DFT results

Q: What does GGA-PBEsol give for In2Ag2Au3Sb3 (space group No. 12)?
A: The calculated bandgap is 0.0 eV.

Task: estimate the HSE06@PBE result for TaY3O7 (space group No. 20).
Answer: calculated bandgap 5.5 eV

Q: What does GGA-PBE give for SnCuAuIn (space group No. 156)?
A: The calculated bandgap is 0.0 eV.

Task: estimate the HSEsol result for HfTiO4 (space group P-4m2).
Answer: calculated bandgap 3.8 eV
In experiments on HfTiO4 (orthorhombic, Pbcn), the optical gap is 3.42 eV (film, as deposited, indirect allowed transition, XPS Hf:Ti 0.48:0.52, optical absorption).

Task: estimate the GGA-PBEsol result for Tl6WO6 (space group R-3).
Answer: calculated bandgap 1.6 eV

Q: What does DFT-LDA give for AlBNSb (space group No. 156) (on the lattice of AlBNAs)?
A: The calculated bandgap is 0.0 eV.

Q: What does GGA-PBE give for Cs2HfCl6 (space group Fm-3m) (+1.5% biaxial strain in the (110) plane)?
A: The calculated bandgap is 4.2 eV.
As measured, unstrained Cs2HfCl6 (Fm-3m) has an optical gap of 5.6 eV (powder, photoluminescence excitation maximum of the intrinsic 375 nm emission).

Q: What does GGA-PBE give for Ti2TaNi2PdGe3 (space group Amm2) (+1.5% biaxial strain in the (001) plane, other dimensions held)?
A: The calculated bandgap is 0.0 eV.